| crystal | symmetry | system | method | remark | result | observed |
|---|---|---|---|---|---|---|
| NdRuSi | P4/nmm | plane: (0 0 1), along: 1 0 0 | r2SCAN | - | τ_ideal on (001) along [100] 4.2 GPa; shear strain γ at the maximum of the stress–strain curve 18 % | - |
| orthorhombic HoNiO3 | - | - | PBE | 4f moments left out | highest magnetic moment on any atom 0.77 μ_B; μ_0M_s 0.22 T; magnitude of the spin polarisation P at the Fermi energy 57 %; energetic preference for ferromagnetism over the lowest-lying alternative ordering 11 meV per magnetic atom | - |
| NaSnCl3 | R3c | - | r2SCAN+rVV10 | - | average volume per atom 28.3 Å³/atom | - |
| Li4SiO4 | Cmcm | - | r2SCAN | - | magnetic moment 0.00 μ_B/atom | - |
| Nb2BS | P63/mmc | - | PBE | - | formation energy -0.91 eV atom⁻¹ | - |
| NaMn2SbSe | I4_1md | - | r2SCAN | - | magnetic moment 0.00 μ_B/atom | - |
| ScF3 | Fd-3m | - | HSE06 | - | calculated E_g 9.35 eV | - |
| Cs2ZnCo2Se4 | P4_2/nnm | - | r2SCAN+rVV10 | - | theoretical density 5.24 g cm⁻³; E_hull (compound itself excluded from the hull) 32 meV atom⁻¹; cohesive energy 3.50 eV atom⁻¹ | - |
| Hf2Ta2O9 | P2_1/c | - | r2SCAN | - | magnetic moment 0.00 μ_B/atom | - |
| Mo5FeB2 | I4/mcm | - | r2SCAN | - | formation energy -0.19 eV atom⁻¹ | - |
| EuZnBiSb | I4/mmm | - | r2SCAN | - | theoretical density 8.29 g cm⁻³; E_hull (compound itself excluded from the hull) 12 meV atom⁻¹; cohesive energy 2.76 eV atom⁻¹; D(E_F) 0.30 per eV per atom | - |
| La3Sn5 | Cmcm | - | r2SCAN | - | magnetic moment 0.00 μ_B/atom | - |
| RbMgSiSe3 | Cm | - | r2SCAN+rVV10 | - | average volume per atom 27.3 Å³/atom | - |
| ScCl3 | R-3 | - | r2SCAN+rVV10 | - | formation energy -2.51 eV atom⁻¹ | formation enthalpy = -925.1 kJ/mol (298 K) |
| CrBe2 | Fd-3m | - | r2SCAN | - | modulus of rigidity (G) 167.7 GPa; tensile modulus 348 GPa | - |
| LuZrNS | R3m | - | PBE | - | magnetic moment 0.00 μ_B/atom | - |
| Li2WS4 | P-42c | - | TASK | - | calculated difference between the minimum direct gap and the fundamental gap with the TASK functional 0.25 eV | - |
| Mg4RhAu | I4/mcm | - | PBE | - | magnetic moment 0.00 μ_B/atom | - |
| NaYF4 | I4_1/amd | - | r2SCAN | - | theoretical density 4.00 g cm⁻³; E_hull (compound itself excluded from the hull) 18 meV atom⁻¹; cohesive energy 5.43 eV atom⁻¹ | NaYF4 (β, fluorite structure, Fm-3m): density = 3.87 g/cm³ (298 K) |
| RbPaF6 | Fm-3m | - | r2SCAN | - | electronic part of the relative permittivity at the r²SCAN level 1.66 | - |
| CsPbO(CO3) | P1 | - | r2SCAN | - | E_hull (compound itself excluded from the hull) 55 meV atom⁻¹ | - |
| ZnIn2S4 | C222_1 | NM calculation | r2SCAN+rVV10 | - | calculated minimum direct band gap 1.84 eV | ZnIn2S4 (hexagonal, P63mc): band gap = 2.4 eV (powder, UV-vis diffuse reflectance) |
| Cs2CaYBr6 | P-3m1 | - | r2SCAN+rVV10 | - | highest magnetic moment on any atom 0.34 μ_B; μ_0M_s 0.00 T; energetic preference for ferromagnetism over the lowest-lying alternative ordering -67 meV per magnetic atom | - |
| ScRh2Sb | Fm-3m | - | PBE | - | formation energy -0.76 eV atom⁻¹ | - |
| Li2BaSnSe4 | I-42m | - | HSE06 | - | calculated E_g 2.60 eV | band gap = 2.18 eV (powder) |
| CsAgCl2 | I-42d | - | r2SCAN | - | magnetic moment 0.00 μ_B/atom | - |
| BaBiCuS3 | P4/nmm | - | HSE06 | - | calculated minimum direct band gap 0.78 eV | - |
| V2Fe3IrBe2 | Pn-3m | - | r2SCAN | - | magnetic moment 0.11 μ_B/atom | - |
| BiIrS3 | Pnma | - | HSE06 | - | calculated E_g 1.07 eV | - |
| Mn2Pt3O8 | C2/m | - | r2SCAN+U+rVV10 | - | formation energy -1.11 eV atom⁻¹ | - |
| V4MoP4 | I4/m | - | the learned potential PET-OMATPES, at its own relaxed structure and not DFT's | - | MLIP-relaxed volume 14.53 Å³/atom; ML-potential energy of formation for structures optimised with the same potential -0.766 eV atom⁻¹; ML-potential decomposition energy (negative if stable, all structures relaxed with the same potential) 101 meV atom⁻¹ | - |
| MoH2S2 | P-6m2 | - | G0W0@r2SCAN | - | minimum direct band gap E_g (G0W0 on r2SCAN) 2.31 eV; G₀W₀/r²SCAN gap difference E_g(direct) − E_g(fundamental) 0.19 eV | - |